{"compound": "TlPbFCl2", "space_group": "P21/m", "method": "r2SCAN+rVV10", "minimum optical phonon frequency ω_min at the Γ point (imaginary modes negative) [cm-1]": 23.04}
{"compound": "Ba3 Mn2 O5", "space_group": "Immm, no. 71", "system": "on the lattice of Ba3Cu2O5", "method": "r2SCAN+rVV10", "total magnetic moment per atom [μB per atom]": 0.70}
{"compound": "Al1 Ga2 In1 O6", "space_group": "R-3, no. 148", "system": "+1.5% biaxial strain in the (0001) plane, other dimensions held", "method": "r2SCAN+D3(BJ)-ATM", "remark": "without LO-TO splitting", "ω_max(Γ) [cm-1]": 674}
{"compound": "2H-indium(III) arsenide", "method": "vdW-DF3-opt2", "computed E_gap [eV]": 0.00, "expt.": "InAs (wurtzite, P63mc): band gap = 0.44 eV (nanostructure, 300 K, polarized photocurrent spectroscopy)"}
{"compound": "Hf3 Mg1 N4", "space_group": "Pm-3m, no. 221", "method": "HISS", "computed E_gap [eV]": 0.00}
{"compound": "YPtSb", "space_group": "F-43m", "system": "-2.25% uniaxial strain along [111], other dimensions held", "method": "DFT-LDA", "remark": "doubtful: the gap is so narrow that the bands may be crossed or inverted", "computed minimum direct band gap [eV]": 0.142, "expt.": "unstrained YPtSb (F-43m): band gap = 0.16 eV (high-temperature resistivity)"}
{"compound": "ordered GeSe0.5Te0.5", "space_group": "R3m, no. 160", "system": "+1% biaxial strain in the (0001) plane", "method": "HSE06 hybrid DFT", "computed E_gap [eV]": 0.67}
{"compound": "Zn2ScPd3", "space_group": "P4/mmm", "system": "on the lattice of Mg2ScPd3", "method": "optB88-vdW", "electronic DOS in a window of about ±0.2 eV centered on the Fermi energy [states/eV per atom]": 0.453}
{"compound": "CsPbTlCl6", "space_group": "P312", "system": "-1% biaxial strain in the (11-20) plane", "method": "GGA-PBEsol", "energy difference ΔE with respect to the unstrained lattice [meV/atom]": 0.219, "average of the two in-plane principal stresses (tension taken as positive) [GPa]": -0.092}
{"compound": "w-boron nitride", "system": "-1.2% uniaxial strain along [11-20]", "method": "HSE06 hybrid DFT", "computed E_gap [eV]": 6.44, "expt.": "unstrained BN (h-BN, P63/mmc): band gap = 6.1 eV"}
{"compound": "F3 Tl1 V1", "space_group": "Pm-3m, no. 221", "method": "r2SCAN meta-GGA", "max. atomic spin moment ms [μ_B]": 2.419}
{"compound": "In4 Ir1 Pt1 Sr2", "space_group": "Amm2, no. 38", "method": "HSE06 hybrid DFT", "electronic DOS in a window of about ±0.2 eV centered on the Fermi energy [states/eV per atom]": 0.364}